strontium iridium germanide Sr2Ir3Ge (No. 166), (0001) face by r²SCAN -> E_surf 0.72 J m⁻²
MgPd2Ga2Sn (R3m), (0001) surface by RPBE (remark: relaxed again to a volume 11% larger than its try's) -> RPBE-calculated hydrogen adsorption energy ΔE_H* 0.37 eV, ΔE_CO* (RPBE) -0.46 eV, RPBE adsorption energy of H relative to that of CO 0.82 eV
sinoite (disilicon dinitride oxide) by r²SCAN -> formation energy -1.83 eV/atom [measured: formation enthalpy = -887.5 kJ/mol (sinoite, 298.15 K)]
boron-doped silicon with a dopant concentration of 10^20.34 cm⁻³, grown at 750 °C under a hydrogen partial pressure of 10^0 bar and subsequently annealed at 500 °C by VASP (PBEsol with hybrid band edges) -> log10 of the p-type carrier density in 1/cm³ 20.34, log10(compensating charge concentration [cm^-3]) 13.61, dopant chemical potential relative to saturation 0.601 eV
Tb3CuSnS7 (P63) by r²SCAN -> incompressibility 65 GPa
H2O bound to the Na atom in the −2% strained LiF(001) surface by VASP (PBE-D3) -> EB 0.449 eV
SrAl2S4 (strontium thioaluminate) (No. 14) by HSE -> calculated lowest direct bandgap 4.20 eV
thorium cobalt phosphide ThCo2P2 (No. 139) by r²SCAN -> D_calc 9.04 g/cm^3, decomposition energy ΔEd (compound minus competing phases) 32 meV/atom, E_coh per atom 5.44 eV/atom, DOS at the Fermi level 0.32 per eV per atom
barium yttrium fluoride BaYF5 (No. 15) by r²SCAN -> calculated lowest direct bandgap 8.16 eV
TiGeSe (No. 129), compare: mixture by GGA-PBEsol -> volume calculated with the PBEsol functional 16.55 Å^3/atom, energy of formation ΔEf (GGA-PBEsol) -0.869 eV/atom
RbSb4O6I (P6/mmm) by r²SCAN+rVV10 -> D_calc 4.90 g/cm^3, decomposition energy ΔEd (compound minus competing phases) 42 meV/atom, E_coh per atom 4.00 eV/atom
(100) MgAgAs-type LuAuSn surface by r²SCAN+rVV10 -> E_surf 1.51 J m⁻²
KLa3P2Te2 (No. 166) by r²SCAN+rVV10 -> mean atomic volume 32.4 Å^3/atom
sodium barium oxide Na4BaO3 (No. 148), element: Na, temperature: 600, vacancies: 2 by PET-MAD corrected by r²SCAN, by classical dynamics (remark: the mean slope of a curved Arrhenius plot) -> Ea for Na diffusion (2% Na-site vacancies, DFT-corrected MLIP-MD) 0.32 eV
4e15 cm-3 doped 2H-SiC of thickness 20 µm by Quantum ESPRESSO (PBE) -> BV 1650 V, E_max at breakdown 1.53 MV/cm, field for an electron ionization rate of 10⁴ cm⁻¹ 1.75 MV/cm
ScTiSb (Cmcm) by r²SCAN+rVV10 -> average surface energy γ_avg of the Wulff particle 1.07 J m⁻², Wulff area ratio A_{hkl}/A_total for the dominant form 41 %, Wulff shape flatness 1.75, elongation of the equilibrium crystal shape 1, formation energy E_f of 5 nm NPs -0.580 eV/atom
V-Zn-Ga-Al compound V3Zn2Ga2Al5 (No. 99) by r²SCAN -> formation energy -0.27 eV/atom
BaUO4 (P-1) by r²SCAN+rVV10 -> formation energy -3.33 eV/atom [measured: BaUO4 (Pbcm): formation enthalpy = -1994 kJ/mol (compiled experimental value)]
ordered Ba0.2Ca0.8Te (No. 166) by r²SCAN+rVV10 -> D_calc 4.56 g/cm^3, decomposition energy ΔEd (compound minus competing phases) 19 meV/atom, E_coh per atom 4.31 eV/atom
TaPt (Cmcm), (110) surface by GGA-PBE -> workfunction 4.26 eV
cesium tin oxide Cs2SnO2 (No. 62) by r²SCAN+rVV10 -> net magnetic moment μ 0.00 μ_B/atom
2H-PbI2 (P-3m1) by G₀W₀@r²SCAN -> calculated Eg^QP (G₀W₀) 3.49 eV [measured: band gap = 2.32 eV (298 K, direct)]
Pb7PtI16 (C2/m) by rev-vdW-DF2 -> D_calc 6.08 g/cm^3, decomposition energy ΔEd (compound minus competing phases) 38 meV/atom
barium titanium telluride Ba3TiTe5 (No. 44) by r²SCAN+rVV10 (remark: the magnetic order is undecided) -> net magnetic moment μ 0.08 μ_B/atom
beryllium indium fluoride BeInF3 (No. 29) by r²SCAN+rVV10 -> net magnetic moment μ 0.00 μ_B/atom
(10-14) Cs2Mg2(SO4)3 surface (No. 173) by r²SCAN -> E_surf 0.48 J m⁻²
Ge3WN6 (No. 162), spin-restricted by r²SCAN+rVV10 -> mean atomic volume 11.9 Å^3/atom
InAs on In2PAs at +1% strain, cation first by GGA-PBEsol -> absolute value of the barrier strain 0.734 %
GaHf11N12 (P-62m) by r²SCAN, for its lowest face -> specific surface energy 0.73 J m⁻², work function 5.76 eV
Ca in Al16Ga20N36 by HSE06 multiphonon capture (equal parabolas, linear coupling) plus radiative capture -> log10(cp) -6.43 cm³/s
(110) alpha-tungsten monoboride surface by r²SCAN -> E_surf 2.49 J m⁻²
barium scandium gold antimonide BaSc4Au3Sb (No. 129) by r²SCAN -> D_calc 7.83 g/cm^3, E_coh per atom 4.34 eV/atom, DOS at the Fermi level 0.54 per eV per atom